DFT results

Compound & Space group & System & measured & Functional & Remark & Result \\
\hline
MnPdCuIn & F-43m & - & - & r²SCAN & - & maximum magnetic moment on an individual atom 4.13 Bohr magnetons; magnetisation μ0M 0.80 T; magnitude of the spin polarisation of the Fermi-level density of states 17 %; energetic preference for ferromagnetism over the lowest-lying alternative ordering 40 meV per magnetic atom \\
LuHfSbO6 & P2 & - & - & an optimally tuned hybrid (PBE-based) & - & SR exact-exchange weight from optimal tuning 28.3 %; position variance ⟨r²⟩ − ⟨r⟩² of the tuning Wannier function 0.97 Å² \\
GdAu2 & P6222 & - & - & r²SCAN & - & net magnetic moment μ 2.48 Bohr magnetons per atom \\
LiMnCl3 & R3c & - & - & r²SCAN+U & - & maximum magnetic moment on an individual atom 4.48 Bohr magnetons; magnetisation μ0M 0.00 T; energetic preference for ferromagnetism over the lowest-lying alternative ordering -25.2 meV per magnetic atom \\
Mn3As2 & F-43m & double counting: fixed, kelvin: 600 & - & PBEsol+DMFT at 600 K with a fixed double counting & - & spectral weight on magnetic ions normalised to the total at the poorer edge of the DMFT energy gap, assigned 0 if there is no gap or a broad band sets it 0.0 %; DMFT average long-lived local moment per Mn atom 3.8 Bohr magnetons \\
CuCr2O4(SO4)2 & P-1 & - & - & r²SCAN & - & mass per unit volume 3.22 g cm⁻³; decomposition energy ΔEd (compound minus competing phases) 34 meV per atom; cohesive energy 4.49 eV/atom; density of states at the Fermi energy 0.16 per eV per atom \\
ScFe2Ir5 & I4/mmm & - & - & GGA-PBE & - & mass per unit volume 16.30 g cm⁻³; decomposition energy ΔEd (compound minus competing phases) 15 meV per atom; cohesive energy 6.66 eV/atom; density of states at the Fermi energy 0.91 per eV per atom \\
FeSnF8 & C2/m & - & - & r²SCAN+U & - & net magnetic moment μ 0.00 Bohr magnetons per atom \\
corundum-type vanadium(III) oxide & R-3c & - & V2O3 (monoclinic, C2/c): optical gap = 0.66 eV (low-temperature insulating phase) & HSE06 & - & theoretical min. direct gap 1.82 eV \\
TaMoO4 & P21/c & - & - & r²SCAN+U & - & maximum magnetic moment on an individual atom 1.71 Bohr magnetons; magnetisation μ0M 0.00 T; energetic preference for ferromagnetism over the lowest-lying alternative ordering -11.4 meV per magnetic atom \\
Ti3N2 & R-3c & - & - & r²SCAN & - & net magnetic moment μ 0.00 Bohr magnetons per atom \\
BaCdSi2O6 & C2/c & - & - & r²SCAN & - & net magnetic moment μ 0.00 Bohr magnetons per atom \\
Mn3Al8O18 & R-3 & - & - & r²SCAN & the magnetic order is undecided & net magnetic moment μ 0.10 Bohr magnetons per atom \\
Ruddlesden–Popper Sr3V2O7 & I4/mmm & - & - & r²SCAN+U+rVV10 & - & maximum magnetic moment on an individual atom 0.75 Bohr magnetons; magnetisation μ0M 0.00 T; energetic preference for ferromagnetism over the lowest-lying alternative ordering -20 meV per magnetic atom \\
Cs2KOsO6 & C2/m & - & - & r²SCAN & - & mass per unit volume 5.20 g cm⁻³; decomposition energy ΔEd (compound minus competing phases) 14 meV per atom; cohesive energy 4.20 eV/atom \\
KAsF6 (potassium hexafluoroarsenate) & Fm-3m & - & KAsF6 (R-3): volume = 14.17 Å³/atom (291 K, diffraction) & r²SCAN & - & cell volume per atom 20.9 Å³/atom \\